Computed values

crystal	symmetry	case	functional	remark	result	lab value
cubic MnFeAl2	#225	-	rev-vdW-DF2+SOC	-	net spin moment 0.65 μB per atom	MnFeAl2 (alloy, Pm-3m): saturation moment per atom = 0.4725 μB (5 K, vibrating sample magnetometry)
tetragonal Ba2Mg3AlGe4	#115	arsenic at the germanium position (site 1 of 3), 5% As	r2SCAN	doubtful: the cells may differ in a second way, such as a distortion that only some of them made, so their differences needn't come from the stated change	cell length a 4.696 Å; c-axis lattice parameter 10.99 Å; average nearest-neighbor distance at the 4-coordinate dopant site 2.690 Å; volume change per atom 0.239 %	-